HSE06+D3 gives Bi3 Sb1 Se1 Te5 (R3m, #160) (ε<sub>biax</sub> = +2% in the (0001) plane) a computed band gap of 0.64 eV.
DFT (PBEsol) predicts that ordered Na<sub>1.5</sub>Rb<sub>0.5</sub>KBi (P3m1, #156) has a density of states within about 0.2 eV of the Fermi level of 0.485 states/eV per atom.
DFT (PBEsol) predicts that Co3 Pd5 (Pmm2, #25) has a net magnetic moment of 0.90 μB/atom.
hybrid DFT (HSE06) gives O6 Pb2 Sc1 Ta1 (P4/mmm, #123) (under 16 GPa) a computed smallest direct gap of 2.953 eV.
PBEsol+SOC predicts that Cr1 Se8 Ti3 (P-3m1, #164) has a density of states within about 0.4 eV of the Fermi level of 0.378 states/eV per atom, a largest spin moment on one atom of 2.623 μB and a largest orbital moment on one atom, in size of 0.019 μB.
DFT (r2SCAN) gives MgZr3C (Pm-3m) a bulk modulus of 125 GPa.
DFT (PBEsol) gives NaLaZr2O6 (R3) a mean electron effective mass of 1.96 m_e.
vdW-DF-C09 predicts that Pt1 S7 Sn3 Te1 (R3m, #160) (+3% [0001] uniaxial strain) has a hole mass (harmonic mean over directions) of 0.933 m_e.
DFT (PBEsol) predicts that Ru1 Si3 Zr3 (C2/m, #12) has a density of states within about 0.4 eV of the Fermi level of 0.495 states/eV per atom.
DFT (LDA) predicts that Hf2Ti3N5 (I4/mmm) has a density of states within about 0.2 eV of the Fermi level of 0.392 states/eV per atom.
DFT (r2SCAN) gives ordered Al<sub>2.5</sub>Ga<sub>0.5</sub>P<sub>0.5</sub>Sb<sub>1.5</sub>Bi (Cm, #8) a density of 4.938 g/cm³, a mean distance to the nearest neighbour of 2.589 Å, a lattice constant a of 14.30 Å, a lattice constant b of 4.320 Å, a lattice constant c of 12.25 Å and a β of the conventional cell of 115.1 °.
hybrid DFT (HSE06) predicts that Mg4Nb2Se9 (P63/m) has a computed smallest direct gap of 1.821 eV.
DFT (r2SCAN) gives Cu2 O3 S1 (P2<sub>1</sub>/c, #14) (ε<sub>biax</sub> = +1.6% in the (010) plane) a mean electron effective mass of 1.89 m_e.
DFT (PBEsol) gives La6 S2 Sn3 (I4/mmm, #139) a volume of 33.1 Å³/atom.
DFT (LDA) gives Y3CoZn2 (P4/mmm) a net magnetic moment of 0.03 μB/atom.
hybrid DFT (HSE06) gives SmRhP (I41md) (on the lattice of LaRhP) a density of states within about 0.2 eV of the Fermi level of 0.518 states/eV per atom, a spin polarisation near the Fermi level of 22.13 % and a largest spin moment on one atom of 5.213 μB.
CHGNet 0.3.0 (machine-learned potential) predicts that ordered PbZnS<sub>1.5</sub>Te<sub>0.5</sub> (Amm2, #38) (under 3 GPa) (remark: doubtful: it relaxed to a cell whose proportions differ from the given one's by over 8%) has a volume of 26.0 Å³/atom.
DFT (PBEsol) predicts that pentacopper silicide (Cu<sub>5</sub>Si) (C2/m, #12) has a density of states within about 0.2 eV of the Fermi level of 0.289 states/eV per atom.
DFT (PBEsol) predicts that Li1 Na1 Se1 (Cmme, #67) has a computed smallest direct gap of 1.880 eV.
HSE12 gives fluorite-type silica (Fm-3m, #225) a computed smallest direct gap of 4.065 eV. Experimentally, SiO2 (P42/mnm) has an optical gap of 8.75 eV (single crystal, 290 K, optical absorption threshold).
PET-OMat-S (machine-learned potential) gives Ir1 Mo1 O5 (Amm2, #38) (under 2 GPa) a volume of 13.2 Å³/atom.
GFN1-xTB (tight binding) predicts that h-boron nitride (ε<sub>biax</sub> = -3% in the (0001) plane) (remark: doubtful) has a hole mass (harmonic mean over directions) of 1.180 m_e.
PET-MAD-S 1.6 (machine-learned potential) predicts that Fr1 Hg3 K2 Sb2 (R-3m, #166) has a volume of 35.1 Å³/atom.
BLYP predicts that Ni1 Si1 V1 (Pnma, #62) has a density of states within about 0.4 eV of the Fermi level of 0.785 states/eV per atom.
DFT (r2SCAN) predicts that B4 Sc1 Zr1 (P6/mmm, #191) has a lattice constant a of 3.154 Å, a lattice constant c of 7.084 Å, a density of 4.882 g/cm³ and a mean distance to the nearest neighbour of 2.061 Å.
evGW0@r2SCAN gives Al5 As5 In1 Sb1 (Cm, #8) (at the lattice parameters of InAl<sub>5</sub>P<sub>5</sub>Sb) a computed smallest direct gap of 1.801 eV.
r2SCAN+D3(BJ) predicts that C3H3IN2O3 (P21/m) has a volume of 12.9 Å³/atom.
vdW-DF3-opt2 predicts that K2NbBr2I4 (I4/mmm) has a volume of 35.9 Å³/atom.
PBEsol+U gives Co2 Gd1 Ge2 (I4/mmm, #139) (+4.5% [001]/[100] shear strain) a net magnetic moment of 0.00 μB/atom.
DFT (r2SCAN) predicts that La3 Mg2 Sn1 (Cmmm, #65) (+1.2% [010] uniaxial strain) has a lattice constant a of 5.379 Å, a lattice constant b of 16.38 Å, a lattice constant c of 4.262 Å, a density of 5.165 g/cm³, a mean distance to the nearest neighbour of 3.400 Å and a shortest distance from La to its first shell of neighbours of 3.384 Å.
DFT (r2SCAN) predicts that Ti6Fe5Al (Immm) (at 12 GPa) has a computed band gap of 0.00 eV.
HLE17 predicts that Ag1 Cu1 Sn1 Te3 (P2<sub>1</sub>/m, #11) (+1.6% [100] uniaxial strain) has a density of states within about 0.4 eV of the Fermi level of 0.530 states/eV per atom.